DFT results

orthorhombic Fe2CsS3 (space group Cmcm, no. 63)
functional: r²SCAN+rVV10
volume: 25 Å³ per atom
observed: volume = 25.18 Å³/atom (diffraction)

Ag6SiO4(SeO4) (space group I41/amd)
functional: r2SCAN
volume: 14 Å³ per atom

monoclinic BiNF3 (space group C2/c, no. 15)
functional: r²SCAN+rVV10
volume: 16 Å³ per atom

Mn2Co21B6 (space group Fm-3m)
functional: r2SCAN
volume: 10 Å³ per atom

orthorhombic CoCs2SiO4 (space group Cmc2_1, no. 36)
functional: r²SCAN+U
volume: 19 Å³ per atom
observed: volume = 18.46 Å³/atom (diffraction)

hexagonal Re2SrBa3O9 (space group P6_3/m, no. 176)
functional: r2SCAN
volume: 15 Å³ per atom

orthorhombic BiSr3As (space group Pmmn, no. 59)
functional: r²SCAN+rVV10
volume: 36 Å³ per atom

Li2EuSiO4 (space group P3121)
functional: r2SCAN
volume: 11 Å³ per atom

kagome-staircase manganese(II) orthovanadate
functional: r²SCAN+U
volume: 12 Å³ per atom
observed: volume = 11.96 Å³/atom (153 K, diffraction)

orthorhombic YNaGeO4 (space group Pnma, no. 62)
functional: r2SCAN
volume: 14 Å³ per atom

monoclinic Ce4B2N5 (space group C2/m, no. 12)
functional: r2SCAN
volume: 14 Å³ per atom
observed: volume = 14.01 Å³/atom (diffraction)

wurtzite boron nitride
functional: r2SCAN
volume: 6 Å³ per atom
observed: BN (F-43m): volume = 5.91 Å³/atom (diffraction)